First-principles data

Calculations on WSe3 in Pm-3m with PBE (remark: without LO-TO splitting) yield a maximum zone-center phonon frequency (no LO-TO splitting) of 228 cm^-1.
Experimentally, unstrained AlAs (zinc blende, F-43m) has a highest zone-centre phonon of 363 cm⁻¹ (Raman). With MACE-MPA-0 (machine-learned potential), we obtain for zinc-blende AlAs in F-43m (uniaxial [111] strain of -0.75%) (remark: without LO-TO splitting) a maximum zone-center phonon frequency (no LO-TO splitting) of 333 cm^-1.
Calculations on GeSb2Se2Te2 in I-4m2 with PET-OMAD-S (machine-learned potential) (remark: without LO-TO splitting) yield a maximum zone-center phonon frequency (no LO-TO splitting) of 134 cm^-1.
In experiments on Sb2Te3 (rhombohedral, R-3m) at ambient pressure, the highest zone-centre phonon is 165 cm⁻¹ (Raman spectroscopy). Calculations on Sb2Te3 in R-3m (at 2 gigapascals) with PET-MAD-S 1.6+D3(BJ) (machine-learned potential) (remark: without LO-TO splitting) yield a maximum zone-center phonon frequency (no LO-TO splitting) of 184 cm^-1.
With GFN1-xTB (tight binding), we obtain for IrCo3Si4 in R3 (under uniaxial strain of +2% in the [0001] direction, other dimensions fixed) (remark: without LO-TO splitting) a maximum zone-center phonon frequency (no LO-TO splitting) of 374 cm^-1.
Calculations on Ta2TiMoO8 in Imm2 with PET-OMat-S (machine-learned potential) (remark: without LO-TO splitting) yield a maximum zone-center phonon frequency (no LO-TO splitting) of 757 cm^-1.
With PBEsol, we obtain for alpha-quartz-type BeF2 (remark: without LO-TO splitting) a maximum zone-center phonon frequency (no LO-TO splitting) of 859 cm^-1.
With PET-OMAD-S (machine-learned potential), we obtain for MgCdZn2Te4 in Pm (remark: without LO-TO splitting) a maximum zone-center phonon frequency (no LO-TO splitting) of 261 cm^-1.
Experimentally, unstrained NaHF2 (R-3m) has a highest zone-centre phonon of 1500 cm⁻¹ (A2u, HF2 asymmetric stretch, broad band, vibrational and neutron spectroscopy). With PBEsol, we obtain for NaHF2 in R-3m (under uniaxial strain of -3.6% in the [0001] direction, other dimensions fixed) (remark: without LO-TO splitting) a maximum zone-center phonon frequency (no LO-TO splitting) of 1935 cm^-1.
Calculations on MoSTe in R3m with rev-vdW-DF2 (remark: without LO-TO splitting) yield a maximum zone-center phonon frequency (no LO-TO splitting) of 402 cm^-1.
Measurements on unstrained GaP (zincblende, F-43m) find a highest zone-centre phonon of 365 cm⁻¹ (quoted experimental phonon frequency). With PBEsol, we obtain for wurtzite GaP in P63mc (under uniaxial strain of +1% in the [11-20] direction, other dimensions fixed) (remark: without LO-TO splitting) a maximum zone-center phonon frequency (no LO-TO splitting) of 363 cm^-1.
Calculations on WMoS2Se2 in P-6m2 (-4.5% (0001) biaxial strain, out-of-plane dimension fixed) with PBE+D3(BJ) (remark: without LO-TO splitting) yield a maximum zone-center phonon frequency (no LO-TO splitting) of 446 cm^-1.
Calculations on RbLaS2 in R-3m (-0.8% uniaxial strain along [0001]) with PBEsol (remark: without LO-TO splitting) yield a maximum zone-center phonon frequency (no LO-TO splitting) of 239 cm^-1.
With SevenNet-l3i5 (machine-learned potential), we obtain for Hg2PCl in R3m (remark: without LO-TO splitting) a maximum zone-center phonon frequency (no LO-TO splitting) of 281 cm^-1.
With r2SCAN, we obtain for CaI2 in Pnnm (+1.6% uniaxial strain along [010], other dimensions held) (remark: without LO-TO splitting) a maximum zone-center phonon frequency (no LO-TO splitting) of 188 cm^-1.
Experimentally, unstrained BN (hexagonal, AA' stacking, P63/mmc) has a highest zone-centre phonon of 1366 cm⁻¹ (Raman spectroscopy). Calculations on w-BN in P63mc ([1-100]–[11-20] shear strain: +1.12%) with PET-OMAD-S (machine-learned potential) (remark: without LO-TO splitting) yield a maximum zone-center phonon frequency (no LO-TO splitting) of 1130 cm^-1.
When unstrained SnS2 (P-3m1) is measured, the highest zone-centre phonon is 339 cm⁻¹ (single crystal, room-temperature far-infrared reflectivity). With MACE-MPA-0+D3(BJ) (machine-learned potential), we obtain for 2H-SnS2 in P-3m1 ((0001) in-plane biaxial strain of -0.5%) (remark: without LO-TO splitting) a maximum zone-center phonon frequency (no LO-TO splitting) of 323 cm^-1.
With PBEsol, we obtain for Ni3Al in Fm-3m (at 12 gigapascals) (remark: without LO-TO splitting) a maximum zone-center phonon frequency (no LO-TO splitting) of 367 cm^-1.
Experiment gives unstrained SiO2 (P42/mnm) a highest zone-centre phonon of 966.2 cm⁻¹ (Raman). Calculations on SiO2 in I41/amd (uniaxial [100] strain of -1.6%) with SevenNet-0+D3(BJ) (machine-learned potential) (remark: without LO-TO splitting) yield a maximum zone-center phonon frequency (no LO-TO splitting) of 955 cm^-1.
With PET-OMat-S (machine-learned potential), we obtain for Hg4ICl7 in Pm (remark: doubtful: it relaxed to a cell whose proportions differ from the given one's by over 8%; without LO-TO splitting) a maximum zone-center phonon frequency (no LO-TO splitting) of 312 cm^-1.
Calculations on MgSnN2 in P-6m2 with MACE-MPA-0 (machine-learned potential) (remark: without LO-TO splitting) yield a maximum zone-center phonon frequency (no LO-TO splitting) of 441 cm^-1.
When GaAs (P63mc) is measured, the highest zone-centre phonon is 267 cm⁻¹ (nanostructure, Raman scattering at room temperature). With PBE+D3(BJ), we obtain for wurtzite GaAs in P63mc (remark: without LO-TO splitting) a maximum zone-center phonon frequency (no LO-TO splitting) of 269 cm^-1.
With PBEsol, we obtain for MgCdNF in P3m1 (at 3 gigapascals) (remark: without LO-TO splitting) a maximum zone-center phonon frequency (no LO-TO splitting) of 572 cm^-1.
With PBEsol, we obtain for CdZnSSe in P3m1 (at 4 gigapascals) (remark: without LO-TO splitting) a maximum zone-center phonon frequency (no LO-TO splitting) of 303 cm^-1.
Calculations on GaAl5N6 in R3 (on the lattice of InAl5N6) with PBEsol (remark: without LO-TO splitting) yield a maximum zone-center phonon frequency (no LO-TO splitting) of 668 cm^-1.
With LDA, we obtain for MgHg2S3 in P3m1 (remark: without LO-TO splitting) a maximum zone-center phonon frequency (no LO-TO splitting) of 356 cm^-1.
With SevenNet-0 (machine-learned potential), we obtain for TaNiSi in F-43m (remark: without LO-TO splitting) a maximum zone-center phonon frequency (no LO-TO splitting) of 264 cm^-1.
With SevenNet-l3i5 (machine-learned potential), we obtain for ZnSnO3 in C2/m (remark: without LO-TO splitting) a maximum zone-center phonon frequency (no LO-TO splitting) of 648 cm^-1.
Calculations on NiW3 in Fm-3m with SevenNet-0 (machine-learned potential) (remark: without LO-TO splitting) yield a maximum zone-center phonon frequency (no LO-TO splitting) of 147 cm^-1.
Calculations on LaPd2Ge2 in I4/mmm (at 2 gigapascals) with PET-MAD-S 1.6 (machine-learned potential) (remark: without LO-TO splitting) yield a maximum zone-center phonon frequency (no LO-TO splitting) of 220 cm^-1.
Calculations on Sr4AlSbO8 in C2/m with PET-MAD-S 1.6 (machine-learned potential) (remark: without LO-TO splitting) yield a maximum zone-center phonon frequency (no LO-TO splitting) of 797 cm^-1.
With PBEsol, we obtain for TaAlN in P4/nmm (remark: without LO-TO splitting) a maximum zone-center phonon frequency (no LO-TO splitting) of 637 cm^-1.